Computed values

| compound | space group | system | theory | theoretical electronic band gap [eV] | observed |
|---|---|---|---|---|---|
| C13H10N4O5 | C2 | - | PBE0 | 3.60 | - |
| CaPb2Te3 | I4/mmm | - | PBE0 | 2.21 | - |
| InBPAs | R3m | - | M06-SX | 0.00 | - |
| Sr2Au2AsSb | P3m1 | in the Ca2Au2AsSb lattice | DFT (PBEsol) | 0.00 | - |
| Ga2Se3S2 | Cm | - | PBEsol+D3 | 1.85 | - |
| TiV3SSe7 | Pm | - | HSE12s | 0.00 | - |
| Fe5WSi4 | P4/mmm | - | HSE12s | 0.00 | - |
| Au3InSb2 | Cmcm | - | MS-B86bl | 0.00 | - |
| Ca6HfS8 | Fm-3m | +1.5% uniaxial strain along [111] | HSE06 hybrid DFT | 3.28 | - |
| FeZn6 | Fm-3m | biaxially strained by +1% in the (111) plane | EV93 | 0.00 | - |
| Sn3Ge2 | Imm2 | -1.5% [001] uniaxial strain | DFT (PBEsol) | 0.00 | - |
| LaN2 | Fm-3m | - | r2SCAN meta-GGA | 0.00 | - |
| Ce2PdPt5Al4 | Cmmm | in the Ca2PdPt5Al4 lattice | HSEsol | 0.00 | - |
| LiSbS2 | Pnma | - | GW (G0W0@PBE) | 2.51 | - |
| LaOs4As12 | Im-3 | -1.6% [111] uniaxial strain | DFT (PBEsol) | 0.00 | unstrained LaOs4As12 (Im-3): band gap = 0 eV (a metal, no gap) |
| Sb | Im-3m | at 1 GPa | HSE06 hybrid DFT | 0.00 | Sb (amorphous) at ambient pressure: band gap = 0.1 eV |
| Sc2S2Te | Immm | +3% biaxial strain in the (001) plane | GW (G0W0@r2SCAN) | 2.32 | - |
| PdSn4 | Ccce | +2% [100] uniaxial strain | DFT (PBEsol) | 0.00 | - |
| CaPtInSn | Cmc21 | under an applied pressure of 2 GPa | DFT-LDA | 0.00 | - |
| C4H5N3O2 | P1 | uniaxial [010] strain of +2%, laterally clamped | rVV10 | 2.03 | - |
| Hf3TiO8 | R-3m | at 15 GPa | r2SCAN meta-GGA | 2.46 | - |
| Ni2Se | Cmcm | - | HSE06 hybrid DFT | 0.00 | - |
| Ge2ZnO3 | P21/m | - | r2SCAN0 | 2.43 | - |
| GaB4As3P2 | R3m | - | HSE06 hybrid DFT | 0.00 | - |
| Mn14FeCo | P4/mmm | - | PBEsol+DMFT | 0.00 | - |
| Na4Cu2PSb | Amm2 | - | GW (G0W0@r2SCAN) | 0.94 | - |
| Fe4Pt3Ni | I4/mmm | - | DFT (PBEsol) | 0.00 | - |
| orthorhombic BaSi2 | Pnma | +3.6% biaxial strain in the (100) plane | HSE06 hybrid DFT | 1.32 | unstrained BaSi2 (orthorhombic, BaSi2 type, Pnma): band gap = 1.3 eV (300 K, indirect; one of two listed values) |
| CdPb4S5 | I4/mmm | +2% uniaxial strain along [100] | GW (G0W0@HSE06) | 1.26 | - |
| CClF3 | Cmc21 | at 6 GPa | DD-r2SCANH | 11.59 | - |
| Ca4SbS2Cl | I4/mmm | on the lattice of Ca4AsS2Cl | TPSSh | 1.62 | - |
| PbGe2Si5 | Pmm2 | +1.2% [001] uniaxial strain | HSE06 hybrid DFT | 0.37 | - |